DFT (r2SCAN) run on Ba2MgPoO6 [Fm-3m] finished: r2SCAN electronic dielectric constant = 4.30
DFT (r2SCAN) run on Th3Pb7Si6O25 [P3] finished: r2SCAN electronic dielectric constant = 4.04
DFT (r2SCAN) run on α-Li2O finished: r2SCAN electronic dielectric constant = 2.74; vs lab value: electronic permittivity = 2.68 (infrared reflectivity)
DFT (r2SCAN) run on N2H8Br4 [P222_1] finished: r2SCAN electronic dielectric constant = 3.45
DFT (r2SCAN) run on RbAu3Se2 [P-3m1] finished: r2SCAN electronic dielectric constant = 5.99
DFT (r2SCAN) run on Al3PSe3 [Pm] finished: r2SCAN electronic dielectric constant = 5.94
DFT (r2SCAN) run on BiNa3O3 [I-43m] finished: r2SCAN electronic dielectric constant = 3.33
DFT (r2SCAN) run on betaII-ZnLi2SiO4 finished: r2SCAN electronic dielectric constant = 2.86
DFT (r2SCAN) run on rock-salt AgBr finished: r2SCAN electronic dielectric constant = 5.13; vs lab value: electronic permittivity = 4.62 (NaCl type)
DFT (r2SCAN) run on LaCa3SbTe3 [Pmma] finished: r2SCAN electronic dielectric constant = 7.86
DFT (r2SCAN) run on norsethite BaMgC2O6 [R-3c] finished: r2SCAN electronic dielectric constant = 2.69
DFT (r2SCAN) run on Bi2PbS4 [R-3m] finished: r2SCAN electronic dielectric constant = 12.21